Simulation summary

* Cd₃Mg₄S₄Se₃ in #160, (11-20) plane strained biaxially by -2.4%: GGA-PBEsol lattice constant a 4.088 Å, c 69.07 Å, ρ 3.891 g cm⁻³, avg. NN distance rNN 2.470 Å, shortest Se–neighbor distance in the first coordination shell 2.522 Å, longest Se–neighbour distance in the first coordination sphere 2.615 Å
* TiGeO₄ in #65, (100) plane strained biaxially by +2%: GGA-PBE lattice constant a 6.427 Å, cell parameter along the b axis 6.635 Å, c 2.979 Å, ρ 4.824 g cm⁻³, avg. NN distance rNN 1.949 Å, shortest Ti–neighbor distance in the first coordination shell 1.955 Å
* Ca6Y2Cr4O15 in C2: PBE+U lattice constant a 15.90 Å, cell parameter along the b axis 5.630 Å, c 8.245 Å, conventional unit-cell parameter β 90.00 deg
* CoAuGe₂ in #31: GGA-PBE lattice constant a 3.641 Å, cell parameter along the b axis 5.736 Å, c 6.147 Å, ρ 10.38 g cm⁻³, avg. NN distance rNN 2.448 Å, shortest Au–neighbor distance in the first coordination shell 2.480 Å
* ordered Cd₀.₂Mg₀.₈S₀.₈Te₀.₂ in #160: GGA-PBE lattice constant a 4.157 Å, c 51.04 Å, ρ 3.036 g cm⁻³, avg. NN distance rNN 2.515 Å, shortest Te–neighbor distance in the first coordination shell 2.760 Å, longest Te–neighbour distance in the first coordination sphere 2.817 Å
* ordered Cr₂S₁.₅Se₁.₅ in #146: r²SCAN lattice constant a 6.112 Å, c 17.23 Å, ρ 4.835 g cm⁻³, avg. NN distance rNN 2.437 Å, shortest Se–neighbor distance in the first coordination shell 2.492 Å, longest Se–neighbour distance in the first coordination sphere 2.540 Å
* Na₂PdC₂ in #164: r²SCAN lattice constant a 4.432 Å, c 5.244 Å, ρ 3.284 g cm⁻³, avg. NN distance rNN 1.946 Å, shortest Na–neighbor distance in the first coordination shell 2.609 Å, longest Na–neighbour distance in the first coordination sphere 2.609 Å [experimental value: a = 4.464 Å (powder diffraction)]
* PbNi3SnS2 in R-3m, +2.4% biaxial strain in the (0001) plane: GGA-PBE lattice constant a 5.657 Å, c 13.59 Å, ρ 7.488 g cm⁻³, avg. NN distance rNN 2.368 Å, shortest Sn–neighbor distance in the first coordination shell 2.829 Å, longest Sn–neighbour distance in the first coordination sphere 2.829 Å
* Li2CoCr3O8 in P-1: PBE+U lattice constant a 5.751 Å, cell parameter along the b axis 5.792 Å, c 5.859 Å
* TiCl₂ in #164: PBE+D3(BJ) lattice constant a 3.244 Å, c 6.259 Å, ρ 3.458 g cm⁻³, avg. NN distance rNN 2.461 Å, shortest Cl–neighbor distance in the first coordination shell 2.461 Å, longest Cl–neighbour distance in the first coordination sphere 2.461 Å [experimental value: a = 3.561, c = 5.875 Å, density = 3.13 g/cm³ (298 K, printed as relative density)]
* HfNiGe in Pnma: GGA-PBE lattice constant a 6.517 Å, cell parameter along the b axis 3.873 Å, c 7.321 Å [experimental value: a = 6.5, b = 3.81, c = 7.29 Å (quoted from experiment, on the paper's own axes)]
* HfV₄S₅Se₅ in #156: PBE+D3(BJ) lattice constant a 3.345 Å, c 28.69 Å, ρ 5.599 g cm⁻³, avg. NN distance rNN 2.443 Å, shortest S–neighbor distance in the first coordination shell 2.356 Å, longest S–neighbour distance in the first coordination sphere 2.380 Å
* InN, uniaxial [0001] strain of +1.6%: GGA-PBEsol lattice constant a 3.517 Å, c 5.798 Å, ρ 6.890 g cm⁻³, avg. NN distance rNN 2.157 Å, shortest In–neighbor distance in the first coordination shell 2.157 Å, longest In–neighbour distance in the first coordination sphere 2.172 Å [experimental value: unstrained InN (P63mc): a = 3.533, c = 5.692 Å; unstrained InN (wurtzite, P63mc): density = 6.88 g/cm³ (300 K)]
* TiVO₄ in #65, (100) plane strained biaxially by -2.4%: GGA-PBEsol lattice constant a 6.498 Å, cell parameter along the b axis 6.345 Å, c 2.806 Å, ρ 4.674 g cm⁻³, avg. NN distance rNN 1.895 Å, shortest V–neighbor distance in the first coordination shell 1.870 Å
* ordered Ta₀.₈Nb₀.₂N in #38, (001) plane strained biaxially by -2%: GGA-PBEsol lattice constant a 2.810 Å, cell parameter along the b axis 2.867 Å, c 25.64 Å, ρ 14.26 g cm⁻³, avg. NN distance rNN 2.185 Å, shortest Nb–neighbor distance in the first coordination shell 2.190 Å
* ordered GaP₀.₅Sb₀.₅ in #160, at a pressure of 8 GPa: r²SCAN lattice constant a 3.959 Å, c 19.56 Å, ρ 5.481 g cm⁻³, avg. NN distance rNN 2.364 Å
* Cr₆AgGe₄ in #166: GGA-PBE lattice constant a 5.178 Å, c 19.56 Å
* ordered Sc₀.₆₂₅Al₀.₁₂₅In₀.₂₅N in #3, (001) plane strained biaxially by -0.75%: GGA-PBEsol lattice constant a 5.449 Å, cell parameter along the b axis 6.258 Å, c 5.506 Å, ρ 5.559 g cm⁻³, avg. NN distance rNN 2.169 Å, shortest In–neighbor distance in the first coordination shell 2.259 Å
* LuNiSn4 in Cmmm: GGA-PBE lattice constant a 4.389 Å, cell parameter along the b axis 28.29 Å, c 4.477 Å
* RhCo in Pm: GGA-PBEsol lattice constant a 4.480 Å, cell parameter along the b axis 2.607 Å, c 6.252 Å, ρ 11.04 g cm⁻³, avg. NN distance rNN 2.498 Å, conventional unit-cell parameter β 90.47 deg
* RhNiAl₂ in #123, uniaxial [001] strain of +1.2%: GGA-PBE lattice constant a 2.946 Å, c 5.941 Å, ρ 6.942 g cm⁻³, avg. NN distance rNN 2.541 Å, shortest Rh–neighbor distance in the first coordination shell 2.594 Å, longest Rh–neighbour distance in the first coordination sphere 2.594 Å
* Na₂GeO₃ in #36, (001) plane strained biaxially by +1.5%: GGA-PBEsol lattice constant a 11.06 Å, cell parameter along the b axis 6.362 Å, c 4.858 Å, ρ 3.239 g cm⁻³, avg. NN distance rNN 1.952 Å, shortest O–neighbor distance in the first coordination shell 1.735 Å [experimental value: Na2GeO3 (Cmc21): a = 10.845, b = 6.224, c = 4.918 Å (diffraction, on the paper's own axes); unstrained Na2GeO3 (orthorhombic, Cmc21): density = 3.31 g/cm³]
* paraelectric LiNbO3 in R-3c: GGA-PBEsol lattice constant a 5.184 Å, c 13.64 Å, ρ 4.642 g cm⁻³, avg. NN distance rNN 1.972 Å, shortest O–neighbor distance in the first coordination shell 1.971 Å, longest O–neighbour distance in the first coordination sphere 1.979 Å [experimental value: a = 5.138, c = 13.499 Å (diffraction); LiNbO3 (R3c): density = 4.63 g/cm³ (single crystal)]
* In₅AlP₆ in #6, (001) plane strained biaxially by -2%: GGA-PBE lattice constant a 7.055 Å, cell parameter along the b axis 4.075 Å, c 10.30 Å, ρ 4.413 g cm⁻³, avg. NN distance rNN 2.487 Å, shortest In–neighbor distance in the first coordination shell 2.521 Å
* zinc-blende GaBi: GGA-PBE lattice constant a 6.452 Å, ρ 6.891 g cm⁻³, avg. NN distance rNN 2.794 Å, shortest Bi–neighbor distance in the first coordination shell 2.794 Å, longest Bi–neighbour distance in the first coordination sphere 2.794 Å
* HfTaC₂ in #8, (001) plane strained biaxially by -2%: r²SCAN lattice constant a 9.965 Å, cell parameter along the b axis 4.442 Å, c 6.484 Å, ρ 14.01 g cm⁻³, avg. NN distance rNN 2.221 Å, shortest Hf–neighbor distance in the first coordination shell 2.221 Å [experimental value: unstrained Ta0.5Hf0.5C (alloy, rock salt, Fm-3m): density = 13.6 g/cm³ (X-ray diffraction)]
* In₂GaAsSb₂ in #31: GGA-PBEsol lattice constant a 4.417 Å, cell parameter along the b axis 13.26 Å, c 6.221 Å, ρ 5.630 g cm⁻³, avg. NN distance rNN 2.613 Å, shortest As–neighbor distance in the first coordination shell 2.458 Å
* FeCo₂ in #12, uniaxial [001] strain of +0.75%: GGA-PBEsol lattice constant a 10.78 Å, cell parameter along the b axis 2.471 Å, c 4.964 Å, ρ 8.982 g cm⁻³, avg. NN distance rNN 2.439 Å, shortest Co–neighbor distance in the first coordination shell 2.417 Å
* WTi₃CN₃ in #156: GGA-PBE lattice constant a 2.931 Å, c 10.96 Å, ρ 7.765 g cm⁻³, avg. NN distance rNN 2.136 Å, shortest C–neighbor distance in the first coordination shell 2.107 Å, longest C–neighbour distance in the first coordination sphere 2.185 Å
* Cu₂NiO₂F in #164: PBE+U lattice constant a 3.019 Å, c 15.65 Å
* TaNbSe5 in Cmcm, at 3 GPa: r²SCAN lattice constant a 9.618 Å, cell parameter along the b axis 11.13 Å, c 9.625 Å, ρ 4.311 g cm⁻³, avg. NN distance rNN 2.397 Å, shortest Nb–neighbor distance in the first coordination shell 2.344 Å
* AgSbS₂ in #47, (001) plane strained biaxially by +1.6%: GGA-PBEsol lattice constant a 3.564 Å, cell parameter along the b axis 3.815 Å, c 7.122 Å, ρ 5.038 g cm⁻³, avg. NN distance rNN 2.498 Å, shortest Sb–neighbor distance in the first coordination shell 2.696 Å [experimental value: unstrained AgSbS2 (miargyrite, C2/c): density = 5.26 g/cm³]